* delafossite CuAlO2 (R-3m), at 4 GPa: PET-OMat-S+D3(BJ) (machine-learned potential) volume per atom 9.7 Å³/atom; vs observed: CuAlO2 (R-3m) at ambient pressure: volume 10.04 Å³/atom (diffraction)
* CaRu<sub>2</sub>P<sub>2</sub> (I4/mmm), on the lattice of LaRu2P2: DFT (PBE) mean density of states in a window of roughly ±0.2 eV centred on E<sub>F</sub> 0.358 states/eV per atom
* NaCl-type BaSe, -1% biaxial strain in the (001) plane: PBEsol on HSE06 bands+SOC 300 K electron mobility averaged over x, y and z 43.02 cm² V⁻¹ s⁻¹, mean μ<sub>e</sub> in the strained plane at room temperature 43.00 cm² V⁻¹ s⁻¹, electron mobility μ<sub>e</sub> normal to the strain plane at room temperature 43.07 cm² V⁻¹ s⁻¹
* rock-salt PbSe, +2.25% biaxial strain in the (001) plane: WC volume per atom 29.5 Å³/atom; vs observed: unstrained PbSe (Fm-3m): volume 28.67 Å³/atom (298 K, diffraction)
* PbSiO<sub>4</sub> (I4<sub>1</sub>md): revPBE+D3 (remark: doubtful: it includes the strain energy of another functional's geometry) ΔH<sub>mix</sub> relative to PbO<sub>2</sub> (P42/mnm) and SiO<sub>2</sub> (P42/mnm) 219.7 meV atom⁻¹
* SiC (P3m1), +0.75% biaxial strain in the (0001) plane: DFT (PBEsol) transverse wave speed c<sub>T</sub> in a polycrystalline solid 7.344 km/s, θ<sub>D</sub> from elastic constants 1086 K; vs observed: unstrained SiC (adamantine): Debye temperature 1185 K (single crystal); unstrained SiC (phase not stated): transverse speed of sound 7.43 km/s (ultrasonic)
* RhAl (P6<sub>3</sub>/mmc): DFT (PBEsol) (remark: doubtful) mean carrier speed at the Fermi energy 5.099 10⁵ m/s
* SnSiO<sub>4</sub> (I-4), on the lattice of GeSiO4: DFT (PBEsol) calculated minimum direct band gap 3.740 eV